Calculated properties

formula, space group, case, experiment, functional, remark, result
Cs2AuF4, I4/mmm, -, -, PET-MAD-S 1.6 (machine-learned potential), -, formation enthalpy -2.15 eV/atom
zircon-type LuO₄V, -, +4.5% strain applied along the [001] axis, unstrained LuO4V (I41/amd): band gap 3.76 eV (optical absorption), HSEsol, -, calculated lowest direct band-gap energy E_dir 4.213 eV
α-Sn, Fd-3m, at 1.5 GPa, "Sn (diamond cubic (alpha-Sn), Fd-3m): highest zone-centre phonon 198 cm⁻¹ (film, 300 K, Raman spectroscopy)", optB88-vdW, without LO-TO splitting, maximum zone-center phonon frequency (no LO-TO splitting) 187 cm⁻¹
LuTe₂Tl, I4/mcm, -, -, mBJ, -, calculated E_g 1.31 eV
ClLaLuP, R3m, -, -, LAK, -, electronic density of states near the Fermi level (within about 0.2 eV) 0.361 states/eV per atom; mean magnitude of the group velocity on the Fermi surface 5.180 10⁵ m/s
Cu3AsSe4, I-42m, -, -, DFT-PBE, -, average volume per atom 22.2 Å³ per atom
tetragonal perovskite BaO₃Ti, -, (100) plane strained biaxially by +1.5%, "unstrained BaO3Ti (tetragonal perovskite, P4mm): a = 3.99, c = 4.04 Å; unstrained BaO3Ti (tetragonal, P4mm): density 6000 kg/m³", DFT-PBEsol, -, lattice constant c 4.113 Å; density ρ 5.982 g cm⁻³; mean nearest-neighbour distance 2.080 Å; minimum first-shell coordination distance d_min of Ti 1.820 Å; maximum first-shell bond length around titanium 2.293 Å; ε_⊥ (normal to the (100) plane) -0.985 %
Ge₂Ni₃PtSi₂, Pm, at 6 GPa, -, SevenNet-l3i5 (machine-learned potential), -, average volume per atom 13.2 Å³ per atom
HfN₄Ta₃, P6̄m2, using the HfZr₃N₄ cell parameters, -, WC, -, electronic density of states near the Fermi level (within about 0.2 eV) 0.343 states/eV per atom
S₄VW, P6̄m2, -, -, DFT (LDA), doubtful, formation enthalpy -1.05 eV/atom
ordered Mg₀.₅Zn₀.₅O, P3m1, -, -, DFT-PBE, -, energy relative to the Cm ordering with 56% unlike pairs 0.744 meV per atom
Ge₃Ir₂Ni₂Si, Pm, -, -, WC, "doubtful: the k-mesh, or the interpolation on it, may be too coarse", electronic density of states near the Fermi level (within about 0.2 eV) 0.319 states/eV per atom
PbS, -, two-dimensional structure, -, DFT (LDA), -, reciprocal of the direction-averaged inverse hole effective mass 0.160 m₀; in-plane ⟨Y_2D⟩ 57.95 N/m
CuO₄Y₂, I4/mmm, -, -, MACE-MPA-0 (machine-learned potential), -, average volume per atom 12.7 Å³ per atom
Al3PAs2, I-4m2, +1.2% uniaxial strain along [001], -, DFT-PBE, -, calculated E_g 1.44 eV
CuIn₃, Immm, -, -, DFT-PBEsol, -, a-axis lattice constant 3.111 Å; lattice parameter b 4.429 Å; lattice constant c 12.69 Å; density ρ 7.752 g cm⁻³; mean nearest-neighbour distance 2.768 Å